Computed values

Compound, Space group, System, experiment, Theory, Result
FeGa3, P42/mnm, -, "Debye temperature 382 K (single crystal, calorimetric, T^3 term of heat capacity below 3 K)", vdW-DF-cx, longitudinal sound speed c_l 5.46 km s⁻¹; transverse sound velocity 3.19 km s⁻¹; Debye temperature T_D 420 K
scheelite-type PbMoO4, -, -, volume 14.90 Å³/atom (diffraction), vdW-DF3-opt2, volume 15.0 Å³/atom
intermetallic VAu2, "Cmcm, no. 63", -, -, vdW-DF-cx, site-resolved spin magnetic moment of V 1.79 Bohr magnetons
KClO4, Pnma, -, "volume 14.80 Å³/atom (120 K, diffraction)", r2SCAN+D4, volume 14.6 Å³/atom
fluorite-type SrCl2, "Fm-3m, no. 225", -, a = 6.974 Å (fluorite), vdW-DF-cx, unit cell dimension a 6.936 angstrom
tetragonal Mo5Si3, "I4/mcm, no. 140", -, -, DFT (r2SCAN), E_coh 5.67 eV/atom
LiBa4Ga5Se12, P-421c, on the r2SCAN+rVV10 structure, -, HISS, "theoretical smallest direct band-gap energy E_g,dir 3.34 eV"
MAX-phase Cr2AlC, -, -, -, revPBE+D3, site-resolved spin magnetic moment of Cr 0.49 Bohr magnetons; site-resolved spin magnetic moment of C 0.02 Bohr magnetons
L10 NbIr, -, -, Young's modulus 268 GPa (L1_0), revPBE+D3, modulus of elasticity in shear (isotropic) 126 GPa; Young's modulus of a randomly oriented polycrystal 330 GPa; Poisson's ratio (polycrystalline average) 0.310; elastic constant C11 493 GPa; elastic constant C12 138 GPa; elastic constant C13 213 GPa
trirutile ZnSb2O6, -, -, volume 11.19 Å³/atom (diffraction), DFT (PBE), volume 11.8 Å³/atom
C15 TaV2, "Fd-3m, no. 227", -, "shear modulus 47.8 GPa (10 K, resonant ultrasound spectroscopy), Poisson's ratio 0.375 (300 K, resonant ultrasound spectroscopy); TaV2 (alloy, Im-3m): Young's modulus 143.8 GPa (295 K, resonant ultrasound spectroscopy)", vdW-DF3-opt2, modulus of elasticity in shear (isotropic) 34.9 GPa; Young's modulus of a randomly oriented polycrystal 99.2 GPa; Poisson's ratio (polycrystalline average) 0.420; elastic constant C11 263 GPa; elastic constant C12 177 GPa; elastic constant C13 177 GPa
smithsonite (ZnCO3), "R-3c, no. 167", -, -, hybrid DFT (HSE06), "theoretical smallest direct band-gap energy E_g,dir 6.82 eV"